Computed values

GeSi5N8 in Pm, neutral N vacancy (site 2 of 8), 28-atom cell by RPBE+D3 → theoretical widest gap near the Fermi level 1.208 eV, theoretical gap between filled and empty levels 0.000 eV
NbP in I41md, tetragonal, Hf on the Nb site, 1 of 18 replaced by PET-MAD-S 1.6+D3(BJ) (machine-learned potential) → substitution energy -0.5 eV
CdCl2, In on the Cd site in a sheet, 25% In-doped by PBE+D3(BJ) (remark: doubtful: the moment doesn't fit the electron count, so bands are partly filled on this k-mesh) → net spin moment of the cell 0.875 μB, largest spin moment on one atom 0.275 μB
Sc3AlN4 in Pm-3m, cubic by PET-OMAD-S+D3(BJ) (machine-learned potential) → bulk modulus 221 GPa
TaNbW2Mo2 in Amm2, orthorhombic, (010) surface plane, slab thickness = 9.0 Å by PBE (remark: doubtful: it includes the strain energy of another functional's geometry) → surface energy 2.7 J/m2
WMo3Te8 in P-6m2, hexagonal by rVV10 → theoretical widest gap near the Fermi level 0.688 eV, theoretical gap between filled and empty levels 0.688 eV
rock-salt BaO in Fm-3m, (110) surface, 9.9 Å film by HSE06@PBE → electron affinity 1.1 eV; vs lab value: BaO (Fm-3m): electron affinity 1.3 eV
W2Ta2S3Te3Se2 in P3m1, trigonal by rVV10 → theoretical band gap 0.0 eV
tungstenite (WS2) in P63/mmc, hexagonal, 2D slab, 5-layer slab by HSE06@PBE → theoretical band gap 1.6 eV; vs lab value: WS2 (monolayer, P63/mmc): optical gap 2.03 eV (monolayer, 8 K, photoluminescence microscopy)
CdSnTe2 in R-3m, rhombohedral by PBE → lattice constant a 4.436 Å, lattice constant c 21.45 Å, density 6.626 g/cm³, mean distance to the nearest neighbour 3.099 Å, shortest distance between two atoms 3.073 Å
TaNbC2 in P-6m2, hexagonal, (11-20) surface plane, slab thickness = 5.6 Å by r2SCAN → density of states within about 0.2 eV of the Fermi level 0.239 states/eV per atom
chalcopyrite MgSiP2, In on the Si site, 10% In-doped by r2SCAN → theoretical widest gap near the Fermi level 1.687 eV, theoretical gap between filled and empty levels 0.000 eV; vs lab value: undoped MgSiP2 (chalcopyrite, I-42d): band gap 2.03 eV
W3S4Se2 in Cm, monoclinic by MACE-MPA-0+D3(BJ) (machine-learned potential) → energy of formation -0.8 eV/atom
Ga2AlNAs2 in Imm2, orthorhombic, Te on the As site (next to 4 Ga), 1 of 10 replaced by PBE → substitution energy 0.7 eV
ZnSiN2 in P3m1, trigonal, (11-20) surface plane, slab thickness = 9.1 Å by PBEsol+D3(BJ) (remark: doubtful: it includes the strain energy of another functional's geometry) → surface energy 1.6 J/m2
B2NP in R3m, (11-20) surface, 7.3 Å film by PBE → ionization energy 5.0 eV
L12 Mg3Sn, (111) surface plane, slab thickness = 10.3 Å by WC (remark: doubtful) → density of states within about 0.2 eV of the Fermi level 0.410 states/eV per atom
Fe in Fm-3m, (001) surface, 3.4 Å film by PBE (remark: doubtful) → net moment 2.7 μB/atom
Hf3S2Se2Te2, neutral S vacancy in a sheet, 27 atoms per supercell by PBEsol → density of states within about 0.4 eV of the Fermi level 0.328 states/eV per atom
diaspore-type HGaO2, (010) surface plane, slab thickness = 7.4 Å by HSE06@PBE → ionization energy 8.0 eV
PtPdSi in C2/m, monoclinic, Au on the Pd site, 1 of 8 replaced by LAK (remark: doubtful: it includes the strain energy of another functional's geometry) → substitution energy 1.3 eV
Hf4PtCd in C2/m, monoclinic, (100) surface plane, slab thickness = 16.9 Å by r2SCAN → density of states within about 0.2 eV of the Fermi level 0.974 states/eV per atom
dhcp Pd, (0001) surface plane, slab thickness = 11.3 Å by MACE-MPA-0 (machine-learned potential) → surface energy 1.3 J/m2; vs lab value: Pd (fcc, Fm-3m): mean surface energy 2.1 J/m²
HfZrSe4 in P21/m, monoclinic, 2D slab, number of layers: 1 by PBE+D3(BJ) → cleavage energy 0.4 J/m2
BiSb3Te4Se2, neutral Sb vacancy (next to 3 Se and 3 Te) in a sheet, vs. pure elements, 20 atoms/cell by PBEsol (remark: doubtful: it includes the strain energy of another functional's geometry) → defect formation energy 2.5 eV
MgV2O6 in C2/m, monoclinic by LDA (remark: doubtful: it includes the strain energy of another functional's geometry) → energy of formation -2.7 eV/atom; vs lab value: formation enthalpy -2202 kJ/mol (298 K)
BiSbTe3, As on the Te site (next to 2 Bi and 1 Sb) in a sheet, 1 of 12 replaced by SCAN → work function 5.2 eV
Sb3Ga3P2As4 in Cm by HSE06+D3(BJ) → theoretical band gap 0.0 eV
MgCdS2 in P3m1, trigonal by HSE06 → theoretical smallest direct gap 2.981 eV
Cd2SeTe in R3m, rhombohedral, vanadium on the Cd site (next to 3 Se and 1 Te), 1 of 14 replaced by PBEsol (remark: doubtful: the moment doesn't fit the electron count, so bands are partly filled on this k-mesh) → net spin moment of the cell 2.75 μB, largest spin moment on one atom 2.195 μB
SiGe in Cm by GFN1-xTB (tight binding) → theoretical widest gap near the Fermi level 0.298 eV, theoretical gap between filled and empty levels 0.298 eV; vs lab value: Si0.5Ge0.5 (alloy, amorphous): optical gap 1.45 eV (film, hydrogenated a-Si,Ge:H, about 50 at.% Ge, glow discharge, Tauc plot)
zinc-blende ZnS, (110) surface plane, slab thickness = 3.8 Å by PBE+D3(BJ) → electron affinity 3.0 eV; vs lab value: electron affinity 3.8 eV ((110) face, photoemission ionisation energy minus band gap)